According to PET-MAD-S 1.6 (machine-learned potential), ordered Sn₀.₂Si₀.₃Ge₀.₅ in C2, no. 5 has a cell volume per atom of 24.0 Å³/atom.
According to DFT-LDA, Si3Ge5 in P-43m has a cell volume per atom of 21.2 Å³/atom.
At the DFT (PBE) level, ordered InSb₀.₇₅As₀.₂₅ in P4̄3m, no. 215 shows a cell volume per atom of 34.8 Å³/atom.
According to DFT (PBEsol), BaSrTi2O6 in R3m has a cell volume per atom of 12.3 Å³/atom.
At the DFT (PBEsol) level, calcite CaCO₃ shows a cell volume per atom of 12.2 Å³/atom. When CaCO3 (R-3c) is measured, the volume is 12.27 Å³/atom (diffraction).
According to rev-vdW-DF2, ordered Ge₀.₂₅Si₀.₇₅C in P3m1, no. 156 has a cell volume per atom of 11.2 Å³/atom.
According to r2SCAN meta-GGA, SnSi₃Ge₂C₂ in Cm, no. 8 has a cell volume per atom of 16.6 Å³/atom.
At the PBEsol+D3 level, rutile-type MgF₂ shows a cell volume per atom of 11.1 Å³/atom. In experiments on it, the volume is 10.73 Å³/atom (diffraction).
At the DFT (PBEsol) level, LiOsO₃ in R3̄c, no. 167 shows a cell volume per atom of 9.8 Å³/atom.
According to PET-OMat-S (machine-learned potential), TaNb3P3N in Pm has a cell volume per atom of 14.9 Å³/atom.
According to MACE-MPA-0 (machine-learned potential), LiNbO3-type ZnGeO₃ has a cell volume per atom of 9.9 Å³/atom.
At the PET-MAD-S 1.6+D3(BJ) (machine-learned potential) level, MgSnPbBr₆ in P312, no. 149 shows a cell volume per atom of 31.5 Å³/atom.